| formula | space group | case | theory | remark | result | expt. |
|---|---|---|---|---|---|---|
| chalcopyrite AgInS2 | I-42d, tetragonal | - | DSH | - | theoretical largest eigenvalue gap in the neighborhood of the Fermi level 2.036 eV; theoretical energy gap between occupied and unoccupied states 2.036 eV | band gap = 1.87 eV (300 K) |
| Cs2Cd2SPo2 | C2/m, monoclinic | neutral S interstitial, 28-atom supercell | r2SCAN meta-GGA | - | theoretical largest eigenvalue gap in the neighborhood of the Fermi level 1.107 eV; theoretical energy gap between occupied and unoccupied states 1.107 eV | - |
| MgBe2Te3 | Cc, monoclinic | substitutional B on the Be site (site 1 of 2), 1 in every 12 substituted | r2SCAN meta-GGA | - | theoretical largest eigenvalue gap in the neighborhood of the Fermi level 1.748 eV; theoretical energy gap between occupied and unoccupied states 0.191 eV | - |
| In2Si2O7 | Fd-3m | Zn substituting for In, 1 in 8 | HSE06 hybrid DFT | - | theoretical largest eigenvalue gap in the neighborhood of the Fermi level 3.346 eV; theoretical energy gap between occupied and unoccupied states 0.000 eV; total spin moment per cell 1 Bohr magnetons; maximum spin magnetic moment on a single atom 0.159 Bohr magnetons | - |
| Pt2SSe3 | - | neutral vacancy on the S sublattice (site 1 of 2) in a sheet, 36-atom supercell | HSE06 hybrid DFT | - | theoretical largest eigenvalue gap in the neighborhood of the Fermi level 0.733 eV; theoretical energy gap between occupied and unoccupied states 0.733 eV | - |
| Bi2Sb4S4Te5 | - | two-dimensional crystal | HISS | - | theoretical largest eigenvalue gap in the neighborhood of the Fermi level 1.115 eV; theoretical energy gap between occupied and unoccupied states 1.115 eV | - |
| AlBN2 | Imm2, orthorhombic | substitutional Zn on the B site (site 1 of 3), 25% Zn-doped | revTPSS | doubtful | theoretical largest eigenvalue gap in the neighborhood of the Fermi level 1.509 eV | - |
| HfZrGe2O8 | Pm, monoclinic | substitutional Sb on the Ge site (site 2 of 2), 1 in every 8 substituted | rev-vdW-DF2 | - | theoretical largest eigenvalue gap in the neighborhood of the Fermi level 1.629 eV; theoretical energy gap between occupied and unoccupied states 0.000 eV | - |
| RbK2I3 | Immm | Cs substituting for K, 1 in 10 | revM11 | - | theoretical largest eigenvalue gap in the neighborhood of the Fermi level 8.845 eV; theoretical energy gap between occupied and unoccupied states 8.845 eV | - |
| Sn4Ge4S3Se5 | Pm, monoclinic | substitutional N on the S site (site 2 of 3), 1 in every 6 substituted | rVV10 | - | theoretical largest eigenvalue gap in the neighborhood of the Fermi level 0.819 eV; theoretical energy gap between occupied and unoccupied states 0.000 eV | - |
| Zn4SSe2Te | Amm2 | - | r2SCAN-L | - | theoretical largest eigenvalue gap in the neighborhood of the Fermi level 0.941 eV; theoretical energy gap between occupied and unoccupied states 0.941 eV | - |
| K2TlAsCl6 | R3, rhombohedral | substitutional Rb on the K site (site 1 of 2), 1 in every 6 substituted | HSE06 hybrid DFT | - | theoretical largest eigenvalue gap in the neighborhood of the Fermi level 2.889 eV; theoretical energy gap between occupied and unoccupied states 2.889 eV | - |
| RbB2NbO6 | Pmn21 | - | HSE06 hybrid DFT | - | theoretical largest eigenvalue gap in the neighborhood of the Fermi level 4.821 eV; theoretical energy gap between occupied and unoccupied states 4.821 eV | - |
| Sn2Pt2S7Te | Cm, monoclinic | - | HSE06 hybrid DFT | - | theoretical largest eigenvalue gap in the neighborhood of the Fermi level 1.129 eV; theoretical energy gap between occupied and unoccupied states 1.129 eV | - |
| Cd3S2Te | Cm, monoclinic | - | r2SCAN+D3(BJ)-ATM | - | theoretical largest eigenvalue gap in the neighborhood of the Fermi level 1.094 eV; theoretical energy gap between occupied and unoccupied states 1.094 eV | - |
| SrSnO3 | Imma | - | AM05 | - | theoretical largest eigenvalue gap in the neighborhood of the Fermi level 1.891 eV; theoretical energy gap between occupied and unoccupied states 1.891 eV | SrSnO3 (orthorhombic perovskite, Pnma): band gap = 4.27 eV (indirect) |
| Pb2SeTe | P2/m, monoclinic | substitutional Sb on the Se site (site 2 of 2), 1 in every 6 substituted | TPSS | doubtful: the cells may differ in a second way, such as a distortion that only some of them made, so their differences needn't come from the stated change | theoretical largest eigenvalue gap in the neighborhood of the Fermi level 0.542 eV | undoped PbSe0.5Te0.5 (alloy, Fm-3m): band gap = 0.3 eV (300 K, optical gap) |
| LiSb3O8 | P21/c | Pd substituting for Li, 1 in 4 | AM05 | doubtful: the moment doesn't fit the electron count, so bands are partly filled on this k-mesh | theoretical largest eigenvalue gap in the neighborhood of the Fermi level 0.298 eV; theoretical energy gap between occupied and unoccupied states 0.000 eV | - |
| Ba2UCu2S5 | C2/m, monoclinic | - | HSE06 hybrid DFT | doubtful | theoretical largest eigenvalue gap in the neighborhood of the Fermi level 1.440 eV | - |
| RbSO2H | C2/m, monoclinic | substitutional Ba on the Rb site (5-fold site), 1 in every 8 substituted | HSE06 hybrid DFT | - | theoretical largest eigenvalue gap in the neighborhood of the Fermi level 1.815 eV; theoretical energy gap between occupied and unoccupied states 1.815 eV; total spin moment per cell 1 Bohr magnetons; maximum spin magnetic moment on a single atom 0.354 Bohr magnetons | - |
| Ag2MnF6 | C2/m, monoclinic | substitutional Pb on the Ag site, 1 in every 6 substituted | r2SCAN meta-GGA | - | theoretical largest eigenvalue gap in the neighborhood of the Fermi level 1.023 eV; theoretical energy gap between occupied and unoccupied states 0.619 eV | - |
| HgGaTeI | - | substitutional Zn on the Ga site in a sheet, 1 in every 9 substituted | r2SCAN meta-GGA | - | theoretical largest eigenvalue gap in the neighborhood of the Fermi level 1.199 eV; theoretical energy gap between occupied and unoccupied states 0.200 eV | - |
| Ga2Se2Te | I4_1md, tetragonal | - | HSE06 hybrid DFT | - | theoretical largest eigenvalue gap in the neighborhood of the Fermi level 2.655 eV; theoretical energy gap between occupied and unoccupied states 2.655 eV | - |
| Cd3HgS3Se | Cm, monoclinic | substitutional In on the Hg site, 1 in every 4 substituted | EV93 | - | theoretical largest eigenvalue gap in the neighborhood of the Fermi level 0.973 eV; theoretical energy gap between occupied and unoccupied states 0.000 eV | - |